{"formula": "FeCoPtNi", "sg": "Pmm2", "xc": "DFT-PBEsol", "volume per atom [Å3/atom]": 11.9}
{"formula": "Se3 Te1 Zn4", "sg": "P3m1", "xc": "DFT (r2SCAN)", "volume per atom [Å3/atom]": 24.2}
{"formula": "cubic antiperovskite Ca3GeO", "expt.": "volume = 21.14 Å³/atom (diffraction)", "xc": "SevenNet-0+D3(BJ) (machine-learned potential)", "volume per atom [Å3/atom]": 20.5}
{"formula": "PtPdSi2", "sg": "Pmc21", "case": "+1% biaxial strain in the (001) plane", "xc": "PET-OMat-S (machine-learned potential)", "volume per atom [Å3/atom]": 15.3}